Computed values

According to DFT-LDA, Cu₂Rb₂S₄Ti (space group P4₂/mcm) has a lattice constant a of 5.438 Å and a lattice constant c of 12.864 Å. As measured, Cu2Rb2S4Ti (P42/mcm) has a = 5.605, c = 13.154 Å (153 K, X-ray diffraction).
According to r2SCAN+rVV10, STl₂ (space group R3) has a cohesive energy of 3.01 eV per atom. In experiments on STl2 (R-3), the cohesive energy is 2.52 eV per atom (heats of formation).
At the AM05 level, B2 RuAl (space group Pm-3m) shows an isotropic shear modulus of 117 GPa, an isotropic Young's modulus of 298 GPa, an isotropic Poisson's ratio of 0.276, an elastic constant C11 of 343 GPa, an elastic constant C12 of 162 GPa and an elastic constant C13 of 162 GPa. In the lab, it shows a shear modulus of 106 GPa (polycrystal, experimental column of Table 8), a Young's modulus of 271 GPa (polycrystal, experimental column of Table 8) and a Poisson's ratio of 0.28 (polycrystal, experimental column of Table 8).
At the r2SCAN0 level, zinc-blende BeS (space group F-43m) shows a calculated least direct gap of 7.90 eV.
At the r2SCAN, corrected for spin-orbit coupling level, Cu₂O₂Pb (space group C2/c) shows a calculated band gap of 0.75 eV. When it is measured, the band gap is 1.7 eV (powder, optical measurement).
According to optB88-vdW, B₂H₄O₄ (space group P2₁/c) has a formation energy of -1.44 eV per atom. Experiment gives B2H4O4 (phase not stated) a formation enthalpy of -335.6 kcal/mol, or -1.455 eV/atom (single crystal, 298 K, reaction calorimetry).
At the revTPSS level, NaCl-type STh shows a lattice constant a of 5.696 Å. Experiment gives it a = 5.685 Å (NaCl type, 298 K).
At the G0W0@r2SCAN level, CsO₈Te₃Y (space group R3̄) (at the r²SCAN equilibrium geometry) shows a calculated least direct gap of 5.40 eV.
According to HSE06 with spin-orbit coupling, chalcopyrite As₂CdGe (geometry: r2SCAN-rVV10) has a calculated least direct gap of 0.46 eV. Experiment gives As2CdGe (I-42d) a band gap of 0.53 eV.
According to hybrid DFT (HSE06), BiGdPd (space group F4̄3m) has an elastic constant C33 of 138 GPa, an elastic constant C44 of 43.1 GPa and an elastic constant C66 of 43.1 GPa.
According to G0W0@HSE06, CsDyTe₃Zn (space group Cmcm) (geometry: r2SCAN-rVV10) (remark: 4f levels left out) has a calculated band gap of 2.82 eV. Experimentally, it has a band gap of 2.12 eV (approximate value).
According to LC-ωPBE, BaIn₂La₂Se₇ (space group Pbam) (geometry: r2SCAN-rVV10) has a calculated least direct gap of 5.92 eV.
At the r2SCAN, corrected for spin-orbit coupling level, phenacite-type Li₂O₄W shows a calculated band gap of 5.60 eV. Experiment gives it an optical gap of 3.5 eV (indirect allowed Tauc fit, UV-Vis Kubelka-Munk Tauc plot).
According to OFR2, α-As₂Cd₃ (space group I4₁/acd) has a calculated band gap of 0.00 eV. Experiment gives it an optical gap of 0.2 eV (5 K, infrared reflectivity).
According to optB86b-vdW, sinoite (N₂OSi₂) has a calculated band gap of 5.01 eV.
According to r2SCAN-L, rock-salt NNb has a lattice constant a of 4.420 Å. Experimentally, it has a = 4.385 Å (cubic, combustion-synthesized powder).
According to AM05, Ga₂GeS₆Sn (space group Fdd2) has a calculated band gap of 1.14 eV.
At the r2SCAN+D4 level, Fe₅O₁₂Y₃ garnet shows an isotropic shear modulus of 76.0 GPa, an isotropic Young's modulus of 198 GPa, an isotropic Poisson's ratio of 0.303, an elastic constant C11 of 271 GPa, an elastic constant C12 of 116 GPa and an elastic constant C13 of 116 GPa. As measured, it has a shear modulus of 78.33 GPa (garnet, cubic, 293 K, Hill average of single-crystal constants, ultrasonic pulse), a Young's modulus of 200.5 GPa (polycrystal, 295 K), a Poisson's ratio of 0.294 (garnet, cubic, 293 K, Hill average of single-crystal constants, ultrasonic pulse), a C11 of 269 GPa (garnet, single crystal, 300 K) and a C12 of 110.6 GPa (298 K, ultrasonic velocities).
At the r2SCANh level, A15 Nb3Sn (space group Pm-3n) shows a net magnetic moment of 0.18 μB per atom.
At the HSE06, corrected for spin-orbit coupling level, tetragonal InSe₂Tl (space group I4/mcm) shows a formation energy of -0.58 eV per atom.
According to DFT (r2SCAN), rock-salt CsH has a bulk modulus of 10 GPa. Measurements on it find a bulk modulus of 8 GPa (powder, high-pressure X-ray diffraction).
According to DFT-LDA, ZrS3 (space group P21/m) (remark: the highest polar mode's) has a TO phonon at Γ of 505 cm⁻¹.
At the DFT (r2SCAN) level, rock-salt SnTe shows a lattice constant a of 6.378 Å. In experiments on SnTe (Fm-3m), a = 6.298 Å (cubic).
According to optB86b-vdW, rock-salt AgF (space group Fm3̄m) (remark: without LO-TO splitting) has a highest zone-center phonon frequency of 186 cm⁻¹. In experiments on it, the zone-centre TO phonon is 5.1 THz (NaCl structure).